DFT results

RbCs5P2 in P3m1 by LDA -> mean atomic volume 40 Å³ per atom
V3Mo5 in Im-3m by PET-OMat-S (machine-learned potential) -> formation energy -0.1 eV/atom
BaCdTiSe4 in P4/nbm by r²SCAN -> static relative permittivity 8
silver orthotellurate in R-3 by r²SCAN -> effective mass of electrons 0.57 m_0
ordered Rb0.5Li0.5Br in Immm, at p = 6 GPa by WC -> mean atomic volume 25 Å³ per atom; vs measured: Rb0.5Li0.5Br (Cmcm) at ambient pressure: volume 31.56 Å³/atom (diffraction)
In5As3S2O in Pmm2 by SevenNet-l3i5 (machine-learned potential) -> K0 32 GPa
Cd5In2S8 in I-4m2 by PBEsol+D3 (remark: doubtful: it includes the strain energy of another functional's geometry) -> formation energy -0.7 eV/atom
aluminum nitride in Fm-3m, (001) in-plane biaxial strain of -0.5% by GGA-PBEsol -> mean atomic volume 8 Å³ per atom; vs measured: unstrained AlN (P63mc): volume 10.43 Å³/atom (diffraction)
CsRb2InI6 in R3 by PET-MAD-S 1.6+D3(BJ) (machine-learned potential) -> lowest zone-centre optic mode frequency (negative when imaginary) 28.29 cm-1
Mg3PtPd2 in P4/mmm by GGA-PBEsol -> K0 115 GPa
Hf8CN in Fm-3m, in the Ti8CN lattice by HSE -> density of states N(E) averaged over approximately EF ± 0.2 eV 0.577 states/eV per atom
Li4HF3 in Pm-3m, sheared by +0.75% between the [110] and [001] axes by r²SCAN+D4 -> static relative permittivity 9